With PBE, we obtain for delafossite copper tantalum nitride (R-3m, no. 166) a computed bandgap energy of 0.61 eV. As measured, it has an optical gap of 1.5 eV (powder, diffuse reflectance).

With PBE+D3(BJ), we obtain for cubic Ga4As3P (P-43m, no. 215) (on the lattice of In4As3P) a computed bandgap energy of 0.00 eV. Experimentally, Ga4As3P (alloy, F-43m) has a band gap of 1.72 eV (film, photoluminescence).

Calculations on orthorhombic strontium titanate (SrTiO3) (Amm2, no. 38) with GW (G0W0@PBE) yield a computed bandgap energy of 3.53 eV. In experiments on SrTiO3 (cubic perovskite, Pm-3m), the band gap is 3.2 eV.

Calculations on monoclinic InBNSb (Cm, no. 8) with optB88-vdW yield a computed bandgap energy of 0.00 eV.